{"formula": "ZrS2Br2", "sg": "No. 2", "case": "sheet, 4 layers thick", "xc": "LDA", "EA [eV]": 4.91}
{"formula": "CsPbBr3", "sg": "P4/mbm", "xc": "DD-r2SCANH", "calculated E_g [eV]": 3.33}
{"formula": "LaRuIrP2", "sg": "No. 129", "xc": "PET-OMAD-S (machine-learned potential)", "ΔH_f [eV per atom]": -1.06}
{"formula": "Cu2HgSiS2Te2", "sg": "No. 1", "xc": "PBEsol", "volume [Å^3/atom]": 22.8}
{"formula": "Mg2AgF5", "sg": "No. 63", "xc": "HSE06", "calculated largest E_g near the Fermi energy [eV]": 4.328, "calculated energy gap between occupied and unoccupied states [eV]": 4.328}
{"formula": "Y3SeS2", "sg": "No. 164", "case": "hafnium substitutional on yttrium (next to 6 S), on 1 of 12 sublattice sites", "xc": "PET-OMat-S (machine-learned potential)", "ΔE_sub [eV]": 1.95}
{"formula": "cubic ZnO2", "case": "arsenic substitutional on zinc, on 1 of 16 sublattice sites", "xc": "HSE06", "calculated largest E_g near the Fermi energy [eV]": 3.080, "calculated energy gap between occupied and unoccupied states [eV]": 0.000, "lab value": "ZnO2 (Pa-3): band gap = 4.6 eV (nanostructure, optical absorption)"}
{"formula": "V4Al5", "sg": "No. 139", "case": "(001) face, d_slab = 7.1 Å", "xc": "LDA", "remark": "doubtful: it includes the strain energy of another functional's geometry", "surface energy per unit area [J/m²]": 1.98}
{"formula": "rock-salt TiO", "xc": "WC", "volume [Å^3/atom]": 9.5, "lab value": "volume = 9.11 Å³/atom (diffraction)"}
{"formula": "NaBa4B3N6", "sg": "Im-3m", "case": "neutral N interstitial, 28-atom cell", "xc": "TASK", "calculated largest E_g near the Fermi energy [eV]": 2.084, "calculated energy gap between occupied and unoccupied states [eV]": 1.292}
{"formula": "ZrCuSiP", "sg": "No. 129", "xc": "PBEsol", "N(E) within ~0.2 eV of E_F [states/eV per atom]": 0.160}
{"formula": "SnTiNb2S8", "sg": "No. 5", "case": "sheet, 2 layers thick", "xc": "HSE06+D3(BJ)", "remark": "doubtful", "calculated E_g [eV]": 0.70}